{"formula": "K2CuAuI6", "sg": "I4/mmm", "xc": "HSE", "volume [Å³/atom]": 40.8}
{"formula": "orthorhombic Ti (titanium)", "sg": "Cccm, No. 66", "xc": "r²SCAN", "volume [Å³/atom]": 17.2, "lab value": "Ti (P63/mmc): volume = 17.66 Å³/atom (diffraction)"}